{"formula": "Ag2LiCl2Br", "sg": "P3m1", "xc": "HSE06", "computed E_gap [eV]": 3.1}
{"formula": "YSbI6", "sg": "R3, rhombohedral", "case": "ultrathin sheet, 2-layer stack", "xc": "r2SCAN+D3(BJ)", "mean nearest-neighbor separation [Å]": 3.027, "vertical distance between the top and bottom atoms [Å]": 10.45, "average interlayer spacing [Å]": 6.944}
{"formula": "MgLa2Ni2", "sg": "P4/mbm, tetragonal", "xc": "PBEsol", "lattice parameter a [Å]": 7.490, "unit cell dimension c [Å]": 3.862, "observed": "a = 7.654 Å (Mo2FeB2 type)"}
{"formula": "ZrTi2Si3O12", "sg": "P1, triclinic", "xc": "r2SCAN", "remark": "doubtful", "orientationally averaged effective hole mass (harmonic average) [m_e]": 3.175}
{"formula": "SnSi7", "sg": "R3m, rhombohedral", "case": "ε_biaxial = +1%, strain plane (0001)", "xc": "PBE", "lattice parameter a [Å]": 4.004, "unit cell dimension c [Å]": 38.87}
{"formula": "scheelite strontium tungstate(001) slab", "sg": "I41/a, tetragonal", "case": "8.9 Å thick layer", "xc": "r2SCAN", "computed lowest direct bandgap [eV]": 4.822}
{"formula": "Fe4Co", "sg": "R-3m, rhombohedral", "xc": "PBEsol", "remark": "doubtful", "DOS near E_F (about ±0.2 eV) [states/eV per atom]": 1.655}
{"formula": "Co4SiGe3", "sg": "Im-3m, cubic", "xc": "PBEsol", "cell volume per atom [Å^3/atom]": 12}
{"formula": "Pb2SnGeCl8", "sg": "Pm, monoclinic", "xc": "PBEsol", "remark": "doubtful: it includes the strain energy of another functional's geometry", "ΔH_f [eV atom⁻¹]": -1.0}
{"formula": "nickel(110) slab", "sg": "Fm-3m, cubic", "case": "7.3 Å thick layer", "xc": "PBEsol", "mean nearest-neighbor separation [Å]": 2.363, "separation of the film's two opposite outermost atomic planes [Å]": 5.924, "minimum interatomic distance [Å]": 2.349}
{"formula": "Li2TaNbO6", "sg": "R3, rhombohedral", "xc": "PW91", "incompressibility [GPa]": 87}
{"formula": "Na2LiTe3(100) slab", "sg": "Cmcm, orthorhombic", "case": "21.1 Å thick layer", "xc": "PBE", "work function [eV]": 3.7}
{"formula": "Ge3Si", "sg": "Cm", "case": "neutral Si-on-Ge antisite (site 8 of 9), 36-atom cell, Ge-rich", "xc": "WC", "remark": "doubtful: it includes the strain energy of another functional's geometry", "formation energy E_f [eV]": 0.0}
{"formula": "Al4P3As", "sg": "Cm, monoclinic", "xc": "PBEsol", "mean bond length at the Al site for 4-fold coordination [Å]": 2.391}
{"formula": "magnesium oxide", "case": "(110)-oriented slab, thickness ~10 Å, Ni replacing the outermost Mg atoms", "xc": "r2SCAN", "EA [eV]": 4.8}
{"formula": "diamond-cubic germanium", "sg": "Fd-3m, cubic", "xc": "r2SCAN", "cell volume per atom [Å^3/atom]": 23, "observed": "volume 22.64 Å³/atom (298 K, diffraction)"}
{"formula": "MgCuClBr3", "sg": "Cm, monoclinic", "xc": "PBE+D3(BJ)", "DOS near E_F (about ±0.2 eV) [states/eV per atom]": 0.434, "spin polarization ratio near the Fermi energy [%]": -57.89, "highest spin moment of any atom [Bohr magnetons]": 0.418}
{"formula": "cubic strontium titanate", "case": "N_O defect, x_N = 4.17%", "xc": "revPBE", "computed width of the largest electronic gap close to E_F [eV]": 1.243, "computed highest occupied to lowest unoccupied eigenvalue gap [eV]": 0.000, "observed": "undoped SrTiO3 (perovskite, Pm-3m): band gap 3.3 eV"}
{"formula": "InGaNAs", "case": "(11-20)-oriented slab, thickness ≈ 8 Å, indices referred to the ordered cell, Sb substituted for the outermost As", "xc": "PBE+D3(BJ)", "IP [eV]": 4.8}
{"formula": "γ-TiCu(100) slab", "sg": "P4/nmm, tetragonal", "case": "9.4 Å thick layer", "xc": "r2SCAN", "work function [eV]": 3.6}
{"formula": "MoN", "sg": "P63/mmc", "xc": "PBE", "lattice parameter a [Å]": 2.859, "unit cell dimension c [Å]": 11.40}
{"formula": "WMoSe4", "sg": "Pmma, orthorhombic", "case": "ultrathin sheet, 3-layer stack", "xc": "PBE", "EA [eV]": 3.9}
{"formula": "Cs4CdPb3Br12", "sg": "Im-3m, cubic", "xc": "r2SCAN", "remark": "doubtful", "orientationally averaged effective hole mass (harmonic average) [m_e]": 0.306}
{"formula": "Ga6PAs5", "sg": "P3m1, trigonal", "xc": "MACE-MPA-0+D3(BJ) (machine-learned potential)", "ΔH_f [eV atom⁻¹]": -0.3}